DFT results

compound  space group  case  theory  remark  result  lab value
hexagonal As1 O7 Sb1 Si1  P63  at 20 GPa  SevenNet-l3i5 (machine-learned potential)  -  average volume per atom 11.2 Å³/atom  -
Li2SrNb2O7  I4/mmm  -  DFT (PBE)  -  theoretical bandgap energy 1.59 eV  -
orthorhombic B1 Ga2 P3  Imm2  -1.5% biaxial strain in the (001) plane  RPBE  -  theoretical bandgap energy 0.79 eV  -
monoclinic C5 Hf2 Ta3  C2/m  -  PET-MAD-S 1.6 (machine-learned potential)  -  average volume per atom 11.6 Å³/atom  -
orthorhombic Hf3 O8 W1  Pmmm  -  DFT (PBEsol)  doubtful  N(E) within ~0.4 eV of EF 0.391 states/eV per atom  -
rhombohedral potassium chromium disulfide  R-3m  -  DFT (PBEsol)  -  K0 62 GPa  -
hexagonal carborundum  P-6m2  -  rev-vdW-DF2  -  average volume per atom 9.1 Å³/atom  SiC (24-layer polytype, R3m): volume 10.37 Å³/atom (diffraction)
monoclinic Ag1 Co1 Cu2  C2/m  +1% biaxial strain in the (001) plane  DFT (PBE)  -  a-axis lattice constant 8.752 Å; b-axis length 2.653 Å; unit cell dimension c 4.692 Å; crystal density 9.102 g cm⁻³; average nearest-neighbor distance 2.587 Å; shortest Co nearest-neighbour distance 2.583 Å  -
orthorhombic Mg3 O8 Zn5  Amm2  -  vdW-DF2  -  total energy with respect to the C2-ordered phase 2.530 meV per atom  -
rhombohedral Al1 As4 In6 Sb3  R3m  -2% biaxial strain in the (0001) plane  DFT (PBEsol)  -  strain energy per atom 7.905 meV per atom; half-trace of the in-plane stress tensor (compression negative) -2.208 GPa  -
tetragonal Ag2 Mn1 O5 Si1  P4/nmm  -  PBE+U  -  total magnetic moment per atom 0.33 μB per atom  -
PbSe  -  sheet, +1% uniaxial strain in its plane, at right angles to a shortest lattice vector, other dimensions held  r2SCAN meta-GGA  -  electron effective mass 0.14 m_0  -
cubic Cd1 Cs2 Fe1 N6 Si6  Fm-3m  -  MACE-MPA-0 (machine-learned potential)  -  formation energy 0.47 eV atom⁻¹  -
orthorhombic ditantalum pentoxide  Cmmm  -  GLLB-SC  doubtful  electron effective mass 0.54 m_0  -
TiO2  P6422  -  r2SCAN meta-GGA  -  theoretical bandgap energy 3.90 eV  TiO2 (phase not stated): band gap 3.03 eV (0 K, direct)
monoclinic Fe1 Ni2 Ti2 Zr1  P21/m  -1% biaxial strain in the (001) plane  PET-OMAD-S (machine-learned potential)  -  average volume per atom 13.9 Å³/atom  -
Ba1 F8 Pb1 Sn2  -  isolated sheet, -1.5% biaxial strain in its plane  HSE06 hybrid DFT  -  theoretical bandgap energy 5.42 eV  -
tetragonal lithium zinc thiophosphate  I-4  -4.5% biaxial strain in the (001) plane, other dimensions held  SevenNet-l3i5 (machine-learned potential)  -  strain energy per atom 19.37 meV per atom; half-trace of the in-plane stress tensor (compression negative) -3.452 GPa  -
cubic Hg1 Y1  Pm-3m  -  DFT (PBE)  -  K0 65 GPa  -
Zr2Ti4NbN7  R-3m  +0.5% biaxial strain in the (0001) plane  DFT (PBE)  -  average volume per atom 10.6 Å³/atom  -
Br4 Cr4 O1 S3  -  isolated sheet  DFT-LDA  -  total magnetic moment per atom 1.00 μB per atom  -
HfTi3C3N  R3m  -1% biaxial strain in the (0001) plane  GFN1-xTB (tight binding)  -  strain energy per atom 2.590 meV per atom; half-trace of the in-plane stress tensor (compression negative) -4.817 GPa  -
HfSSe  C2/m  -  rev-vdW-DF2  -  average volume per atom 23.6 Å³/atom  -
trigonal Hf1 Mo1 N2  P-3m1  -  MACE-MPA-0 (machine-learned potential)  -  Voigt–Reuss–Hill shear modulus 115.9 GPa; isotropic Young's modulus in the Voigt–Reuss–Hill (VRH) scheme 302.8 GPa; elastic stiffness c11 364.2 GPa; elastic stiffness c12 153.8 GPa; elastic stiffness c13 211.2 GPa; elastic stiffness c33 526.2 GPa  -